DFT results

Te2SO7 [Pmn21] was studied in r2SCAN+D4, where its ΔH_f equals -1.25 eV per atom. LaAuSi [I41md] was studied in r²SCAN, where its ΔH_f equals -0.92 eV per atom. Within r²SCAN, Mg₂PtF₂ [P3̄m1] is found to have a ΔH_f of -2.34 eV per atom. Within r2SCAN+rVV10, NaLaPo₂ [Fd3̄m] is found to have a ΔH_f of -1.38 eV per atom. SrCu₂O₂ [I4₁/amd] (no spin) was studied in r2SCAN+rVV10, where its ΔH_f equals -1.55 eV per atom. Measurements on HfF4 (monoclinic, C2/c) find a formation enthalpy of -461.4 kcal/mol, or -4.002 eV/atom (298 K). Within r2SCAN+rVV10, hafnium fluoride [C2/m] is found to have a ΔH_f of -3.96 eV per atom. ErRuSi [P4/nmm] was studied in r²SCAN, where its ΔH_f equals -0.90 eV per atom. NiRh3As2 [P-4m2] was studied in r²SCAN, where its ΔH_f equals -0.41 eV per atom. Within r2SCAN+rVV10, Tl2Cd3Br8 [R-3m] is found to have a ΔH_f of -0.99 eV per atom. BaPtP [P213] was studied in r²SCAN, where its ΔH_f equals -1.26 eV per atom. CaScSi [I4/mmm] was studied in r²SCAN, where its ΔH_f equals -0.58 eV per atom. NpBi₂ [Cmce] was studied in r²SCAN, where its ΔH_f equals -0.51 eV per atom. Within r2SCAN+D3, LaLuBr2F4 [R3m] is found to have a ΔH_f of -3.67 eV per atom. Experimentally, MgO (Fm-3m) has a formation enthalpy of -601.6 kJ/mol. magnesium monoxide [Fm3̄m] was studied in r²SCAN, where its ΔH_f equals -3.00 eV per atom. Experiment gives BiI3 (trigonal, D0_5 type, R-3) a formation enthalpy of -150.6 kJ/mol (298.15 K). bismuth(III) iodide [Cmcm] was studied in optB86b-vdW, where its ΔH_f equals -0.38 eV per atom. Ag₂TeCl₆ [P3̄1m] was studied in r2SCAN+rVV10, where its ΔH_f equals -0.72 eV per atom. As measured, CrB (Cmcm) has a formation enthalpy of -75.31 kJ/mol (298 K). orthorhombic chromium monoboride was studied in r²SCAN, where its ΔH_f equals -0.41 eV per atom. Within r²SCAN, Gd₂Ir₆B [Fm3̄m] is found to have a ΔH_f of -0.64 eV per atom. Within r²SCAN, YIrSb [Pnma] is found to have a ΔH_f of -1.01 eV per atom. In experiments on PtTe2 (P-3m1), the formation enthalpy is -14 kcal/mol (298 K). Within r2SCAN+rVV10, platinum ditelluride [P3̄m1] is found to have a ΔH_f of -0.43 eV per atom. BeInGaTe4 [I-4] was studied in r2SCAN+rVV10, where its ΔH_f equals -0.42 eV per atom. Within GGA-PBEsol, TiMoRu₂P₂ [P2₁/m] is found to have a ΔH_f of -0.87 eV per atom. Within r²SCAN, Rb₂Al₂Si₃O₁₀ [Fdd2] is found to have a ΔH_f of -3.02 eV per atom. Within r2SCAN+rVV10, LiTbCl₄ [I4₁/a] is found to have a ΔH_f of -2.51 eV per atom. Within r²SCAN, ScReB₄ [Cmmm] is found to have a ΔH_f of -0.62 eV per atom. YbPt [Pm-3m] was studied in r2SCAN+rVV10, where its ΔH_f equals -1.17 eV per atom. ordered SrGa₁.₅Al₀.₅ [P6̄m2] was studied in r²SCAN, where its ΔH_f equals -0.53 eV per atom. As measured, ErPO4 (I41/amd) has a formation enthalpy of -1985 kJ/mol (powder, 298 K, oxide-melt drop solution calorimetry). Within r²SCAN, erbium(III) phosphate [I4₁/amd] is found to have a ΔH_f of -3.34 eV per atom. Sc2Co3Cu [R-3m] was studied in r²SCAN, where its ΔH_f equals -0.27 eV per atom. Within r²SCAN, La₃Zr₂N₆ [I4/mmm] is found to have a ΔH_f of -1.54 eV per atom. Within r2SCAN+rVV10, RbYSe₂ [R3̄m] is found to have a ΔH_f of -2.04 eV per atom. KLi₅Nb₆O₁₂ [P6̄m2] was studied in r²SCAN, where its ΔH_f equals -2.56 eV per atom.